Calculated properties

- CdLaCsSe3 (Cmcm, orthorhombic): PBEsol electron band mass 0.25 m_e
- Nb2ZrTi3GeSi2 (Amm2, orthorhombic): HSE03 theoretical bandgap 0.00 eV
- In4SeS (R-3m, rhombohedral): HSE06 DOS within ~0.4 eV of E_F 0.298 states/eV per atom
- C12H10Cl2HgN2O4 (P-1), -4.5% biaxial strain in the (001) plane, other dimensions held: r2SCAN+D3(BJ) theoretical min. direct gap 2.416 eV
- Mo2VSe2Te4 (P3m1, trigonal): r2SCAN+rVV10 ΔE_f -0.46 eV per atom
- CrRb3Te4 (I-43m, cubic), -1% biaxial strain in the (001) plane: HSE06 theoretical bandgap 0.00 eV
- Al2Ga2NAs3 (P-4m2, tetragonal): N12-SX theoretical min. direct gap 1.292 eV, median of the optical transition energies 5.410 eV
- CO2 (Fm-3m, cubic): TPSS atomic volume 7.6 A^3/atom; vs experiment: CO2 (Pa-3): volume 14.82 Å³/atom (150 K, diffraction)
- Mg2PdAl (P63/mmc): r2SCAN DOS within ~0.2 eV of E_F 0.289 states/eV per atom, Hill-averaged shear modulus G_H 46.87 GPa, VRH Young's modulus 118.0 GPa, elastic tensor component C11 158.7 GPa, elastic tensor component C12 72.70 GPa, elastic tensor component C13 40.83 GPa
- Pd2Ge3 (P63/mmc): r2SCAN ρ 8.134 g/cm3, mean nearest-neighbour distance 2.563 Å, a-axis length 4.010 Å, lattice parameter c 12.63 Å, mean first-shell distance at the Ge site 2.812 Å
- TaTi3C2Ge2 (Pmm2): r2SCAN atomic volume 14.3 A^3/atom
- TaP (Fm-3m, cubic): r2SCAN DOS within ~0.2 eV of E_F 0.656 states/eV per atom, ⟨v_F⟩ 7.771 10⁵ m/s
- Ga4SSe5 (C2/m, monoclinic): PET-OMAD-S (machine-learned potential) atomic volume 21.1 A^3/atom
- Hg2Ba (Imma, orthorhombic): PBEsol bulk modulus K 36 GPa
- Zn2Pd5Cd (P4/mmm, tetragonal): MACE-MPA-0 (machine-learned potential) bulk modulus K 129 GPa
- PbS (P63mc, hexagonal), +2% biaxial strain in the (0001) plane, other dimensions held: r2SCAN+rVV10 hole effective mass m_h* harmonically averaged over directions 0.600 m_e, energy relative to the unstrained structure 5.414 meV per atom, mean in-plane stress σ_∥ (positive = tensile) 1.461 GPa; vs experiment: unstrained PbS (Fm-3m): hole mass 0.1 m_e (approximate)